At the SG4 level, Mg<sub>3</sub>Hg<sub>5</sub>S<sub>7</sub>Se (P3m1) shows a volume per atom of 24.7 Å³/atom.
At the rVV10 level, CCl3F3Ge (C2/m) shows a volume per atom of 21.1 Å³/atom.
According to optB88-vdW, MgHg<sub>2</sub>ZnTe<sub>4</sub> (Pmm2) (-1% [001] uniaxial strain) has a volume per atom of 34.3 Å³/atom.
At the r²SCAN level, Au<sub>3</sub>Cu (I4/mmm) shows a volume per atom of 16.2 Å³/atom. Experimentally, Au3Cu (Pm-3m) has a volume of 15.58 Å³/atom (diffraction).